DFT results

According to r2SCAN+U, Mo16CrMg7O32 (I222, #23) has an E_form of -2.19 eV/atom.
At the r2SCAN+rVV10 level, an interstitial fluorine atom in ZnCd2Hg2Te5 (I-4m2, #119) shows a relaxation volume of one F interstitial of 1.6 Å3 and a total magnetic moment of the cell with one extra F atom relative to the pristine cell of 0.00 μB.
According to HSE, SnHgAg2Te4 (I-42m, #121) has an E_form of -0.25 eV/atom.
According to r2SCAN+rVV10, the (010) surface of Mg4TeSe3 (Pmn21) has a surface energy σ of 0.53 J/m^2.
At the derived from HSE06, and from the study of doping limits (r2SCAN, against HSE06's band edges) level, cristobalite-type BAsO4 shows an energy difference between the n-type and p-type doping limits of 3.82 eV.
At the the study of a defect (r2SCAN, against HSE06's band edges) level, an interstitial oxygen atom in HfZnN2 (P3m1, #156) shows an E_f(defect) at E_F = (E_V + E_C)/2 for the most favorable chemical potentials of 3.59 eV and a formation energy of the interstitial with the Fermi level at midgap, referenced to the pure element of -0.35 eV.
At the r2SCAN+rVV10 level, AgPtPS2 (Cmc21) shows a crystallographic density D_x of 7.28 g/cm^3, an E_hull (compound itself excluded from the hull) of 3 meV/atom and a cohesive energy of the solid of 4.22 eV/atom.
According to r²SCAN, Ga2PdZr (Pnma, #62) has a V/N of 16.7 Å3/atom.
At the RPBE level, the Cu4PtCa(0001) surface (P-6m2, #187) (slab: large) shows a RPBE adsorption energy of O of 0.105 eV.
According to r2SCANh, Ag16GeSi7S24 (P1, #1) has a calculated fundamental gap including spin–orbit effects of 2.40 eV, a crystallographic density D_x of 4.42 g/cm^3 and an E_hull (compound itself excluded from the hull) of 2 meV/atom.
At the r²SCAN level, ZrBaO3 (I4/mcm, #140) shows a V/N of 14.9 Å3/atom. When ZrBaO3 (Pm-3m) is measured, the volume is 14.73 Å³/atom (diffraction).
At the r²SCAN level, the GaNb4C2(10-11) surface (P6_3/mmc, #194) shows a surface energy σ of 2.48 J/m^2.